Computed values

When S₂Te₄Zr₃ (R3) is calculated with rev-vdW-DF2, the volume is 27.9 Å³ per atom. We ran PBEsol on GdRu2B2 (Fddd) and found that its volume is 14.1 Å³ per atom. When ordered Be₂Hf₀.₂₅Zr₀.₇₅ (Fmmm) is calculated with r2SCAN, the volume is 13.5 Å³ per atom. We ran PET-OMat-S (machine-learned potential) on Br₂Cl₂Cs₂Pt (Pmm2) and found that its volume is 42.0 Å³ per atom. When Ni₂Zr (I4/mmm) is calculated with PET-OMat-S (machine-learned potential), the volume is 14.5 Å³ per atom. As measured, Ni2Zr (Fd-3m) has a volume of 13.78 Å³/atom (diffraction). We ran SevenNet-0 (machine-learned potential) on AgAl₂Li₃Se₈Sr₂ (P2) (remark: doubtful) and found that its volume is 25.2 Å³ per atom. We ran PET-OMat-S (machine-learned potential) on NaPrTiO4 (P4/nmm) and found that its volume is 13.4 Å³ per atom. When Ag2Al (P-62m) is calculated with PET-OMat-S (machine-learned potential), the volume is 16.9 Å³ per atom. When Co₂Ni₃Pd₂ (Imm2) is calculated with EAM (force field), the volume is 12.3 Å³ per atom. We ran PET-OMat-S (machine-learned potential) on ordered BeZn₀.₅Cd₀.₅Si₂P₄ (C2) and found that its volume is 18.8 Å³ per atom. When AgAuHfZr (P4mm) is calculated with r2SCAN, the volume is 19.6 Å³ per atom. When magnesium silicide (Mg₂Si) (Fm3̄m) is calculated with HSE06, the volume is 21.1 Å³ per atom. When it is measured, the volume is 21.34 Å³/atom (diffraction).